First-principles data

Sr3CaS4 in Pm-3m
functional: MACE-MPA-0 (machine-learned potential)
volume: 26.8 Å³ per atom

Ag2HgSnTe4 in I-42m
functional: r2SCAN+rVV10
volume: 33.3 Å³ per atom

Heusler FeCo2Ge in Fm-3m, +0.8% uniaxial strain along [111]
functional: MACE-MPA-0 (machine-learned potential)
volume: 11.8 Å³ per atom

Sc6CoNi3Zn2 in #107
functional: DFT-r2SCAN
volume: 16.4 Å³ per atom

MgIn2SnS4 in #121
functional: DFT-r2SCAN
volume: 25.1 Å³ per atom

L12 TiAl3 in #221, +1% biaxial strain in the (001) plane
functional: LAK
volume: 15.8 Å³ per atom

V4Cr in #166
functional: vdW-DF3-opt1
volume: 12.6 Å³ per atom

rhombohedral BiFeO3, +1% biaxial strain in the (10-10) plane
functional: r2SCAN+rVV10
volume: 12.4 Å³ per atom
experiment: unstrained BiFeO3 (R3c): volume 12.46 Å³/atom (298 K, diffraction)

HfPt2 in #69
functional: DFT-r2SCAN
volume: 17.2 Å³ per atom

BeZn3O4 in P-4m2
functional: DFT-PBEsol
volume: 10.4 Å³ per atom

RbMg4Sb3 in P4/mmm, at 4 GPa
functional: DFT-HSE06
volume: 27.6 Å³ per atom

Gd2MnFe2 in #71
functional: DFT-PBEsol
volume: 17.0 Å³ per atom

InAl2P3 in #71
functional: GFN1-xTB (tight binding)
volume: 18.4 Å³ per atom

Ni3Sb in #194
functional: HSE12
volume: 12.4 Å³ per atom
experiment: Ni3Sb (Pmmn): volume 13.02 Å³/atom (diffraction)

Hg4SSeTe2 in #121, -2.4% uniaxial strain along [110]
functional: DFT-PBEsol
volume: 30.4 Å³ per atom

LaBiCu2O2Te2 in #99
functional: MACE-MPA-0 (machine-learned potential)
volume: 20.3 Å³ per atom

MgYZn2Pb in #119
functional: DFT-PBEsol
volume: 21.1 Å³ per atom

Au3Cu5 in Cmmm, +1.2% biaxial strain in the (001) plane
functional: EAM (force field)
volume: 13.6 Å³ per atom

CsTlIn2I4 in #10, +0.5% uniaxial strain along [010]
functional: DFT-PBEsol
volume: 43.8 Å³ per atom

K2ThCu2S4 in #12, +1% biaxial strain in the (100) plane
functional: DFT-PBEsol
volume: 22.7 Å³ per atom

Zn2Pb3Te5 in #119
functional: DFT-r2SCAN
volume: 38.8 Å³ per atom

L12-ordered Pt3Cu
functional: HISS
volume: 14.2 Å³ per atom

Nb2GaC in #166
functional: DFT-r2SCAN
volume: 14.6 Å³ per atom

LiCu3O2 in #3
functional: MACE-MPA-0+D3(BJ) (machine-learned potential)
volume: 12.5 Å³ per atom

LaAuCdSb2 in #156
functional: r2SCAN+SOC
volume: 29.8 Å³ per atom

Sb2B3P4As in R3m
functional: DFT-r2SCAN
volume: 18.4 Å³ per atom

Al3BSb4 in R3m
functional: r2SCAN+rVV10
volume: 26.5 Å³ per atom

Ba2CN2Br2 in C2/m
functional: r2SCAN+D4
volume: 26.5 Å³ per atom

PtNi4 in #87
functional: DFT-HSE06
volume: 12.3 Å³ per atom

LuIr2B2N in #139
functional: HISS
volume: 11.9 Å³ per atom

TiFeCoGa in #216
functional: DFT (LDA)
volume: 11.4 Å³ per atom

Ti2CuGe in #123, +0.5% biaxial strain in the (001) plane
functional: HSEsol
volume: 14.4 Å³ per atom